ScTiSnN (P$\bar{3}$m1, #164) was studied in rev-vdW-DF2, where its formation energy from the elements equals -1.30 eV per atom. Within HSE06 hybrid DFT, PtGe (Imm2) is found to have a volume of 18.9 Å3/atom. Measurements on PtGe (Pnma) find a volume of 16.08 Å³/atom (diffraction). Within r2SCAN meta-GGA, Nb$_2$Ga$_5$Pd (C222, #21) is found to have a mass per unit volume of 8.437 g/cc, a mean nearest-neighbour distance of 2.661 Å, a lattice constant a of 5.314 Å, a lattice parameter b of 8.860 Å, a c of 5.358 Å and an average distance between Pd and its 12 nearest neighbours of 2.829 Å. Within PET-OMat-S (machine-learned potential), Ga5P3Sb2 (R3m) (+1% biaxial strain in the (11-20) plane) is found to have a lowest zone-center optical phonon frequency (negative if imaginary) of 35.68 cm⁻¹. Nb$_2$Ni$_3$RhAl$_6$ (I4mm, #107) was studied in SG4, where its volume equals 13.5 Å3/atom. Cu2TeI5Br (P1) was studied in r2SCAN+D3(BJ) (remark: doubtful), where its directional harmonic mean hole mass ⟨1/m$_h$*⟩⁻¹ equals 0.676 m_0. Sn$_2$O$_3$ (R$\bar{3}$, #148) (+2.4% biaxial strain in the (0001) plane, other dimensions held) was studied in r2SCAN+rVV10, where its strain energy E$_s$ equals 12.29 meV atom⁻¹ and its average of the two in-plane principal stresses (tension taken as positive) equals 4.671 GPa. Within HSE06 hybrid DFT, Sc$_3$Pd$_2$Zn$_3$Si (P$\bar{6}$2m, #189) is found to have a lowest zone-center optical phonon frequency (negative if imaginary) of 105.8 cm⁻¹. Within SevenNet-0 (machine-learned potential), InAlN$_2$ (R3m, #160) (+1.5% biaxial strain in the (10-10) plane) is found to have a strain energy E$_s$ of 5.484 meV atom⁻¹ and an average of the two in-plane principal stresses (tension taken as positive) of 4.341 GPa. Ta$_2$ZrWC$_3$ (R3m, #160) (on the lattice of Ta2NbWC3) was studied in HISS+SOC, where its calculated band gap equals 0.00 eV. Within HSE06 hybrid DFT, Mg2AgInSe4 (I-42m) (-0.75% biaxial strain in the (100) plane) is found to have a lowest zone-center optical phonon frequency (negative if imaginary) of 48.65 cm⁻¹. Co$_5$Si (Cmmm, #65) was studied in DFT (PBEsol), where its incompressibility equals 232 GPa. Mg2BrI3 (Pm) (+1.5% uniaxial strain along [010]) was studied in HSE06+D3, where its lattice constant a equals 6.948 Å, its lattice parameter b equals 4.145 Å, its c equals 7.018 Å, its mass per unit volume equals 4.184 g/cc, its mean nearest-neighbour distance equals 2.799 Å and its d$_{min}$(Mg–first shell) equals 2.690 Å. La$_3$CuAl$_3$Ge$_2$ (P$\bar{6}$2m, #189) was studied in HSE06 hybrid DFT, where its calculated band gap equals 0.00 eV. Within r2SCAN+rVV10, MgLaPdSi$_2$ (I$\bar{4}$m2, #119) is found to have a density of states N(E) averaged over approximately E$_F$ ± 0.2 eV of 0.247 states/eV per atom. Within mBEEF, Al$_3$P$_2$As (Imm2, #44) is found to have a calculated band gap of 2.04 eV.